Calculated properties

At the DFT-r2SCAN level, cubic GdB6 (Pm-3m) shows an orientation-averaged shear modulus G of 103 GPa, a polycrystalline Young's modulus E of 259 GPa, a ν (polycrystalline) of 0.259, an elastic modulus C11 of 489 GPa, an elastic modulus C12 of 23.9 GPa and an elastic modulus C13 of 23.9 GPa. As measured, GdB6 (Pm-3m) has a Young's modulus of 209 GPa (polycrystal, 96.7% dense), a C11 of 467 GPa (single crystal, 200 K, ultrasonic) and a C12 of 51 GPa (single crystal, 200 K, ultrasonic).

At the revPBE level, orthorhombic Ba2BiFeS5 (Pnma) shows a calculated electronic band gap of 0.88 eV. As measured, it has a band gap of 1.28 eV (orthorhombic Pnma, powder, UV-vis-NIR absorption).

According to BLYP, B20 CoSi (P213) has a volume of 11.4 Å^3/atom.

According to r2SCAN+D4, La4InSbS9 (P41212) has an E_f of -1.90 eV atom⁻¹.

At the PBE+D3 level, ZnMn2O4 (I41/amd) shows a highest Γ-point phonon frequency including LO-TO splitting of 669 cm^-1.

At the PBE0 level, monoclinic Pb5S2I6 (C2/m) shows an E_f of -0.69 eV atom⁻¹.

According to vdW-DF3-opt2, K2CrO4 (Pnma) (remark: without LO-TO splitting) has a highest-frequency Γ mode without LO–TO splitting of 952 cm^-1.

According to HSE06+D3, rhombohedral NiCO3 (R-3c) (remark: D3 may have made this false) has a calculated smallest valence-to-conduction band separation at the same k-point of 5.43 eV.

According to r2SCAN+rVV10, alpha-B6O has a calculated smallest valence-to-conduction band separation at the same k-point of 2.12 eV.

At the BEEF-vdW level, double perovskite Cs2TlAgBr6 shows a volume of 37.7 Å^3/atom.

At the DFT-HSE06 level, tetragonal Tl6SI4 (P4/mnc) shows a calculated smallest valence-to-conduction band separation at the same k-point of 2.37 eV. In experiments on it, the band gap is 2.1 eV.

At the B3LYP level, EuTiO3 (Pm-3m) shows a calculated smallest valence-to-conduction band separation at the same k-point of 0.83 eV.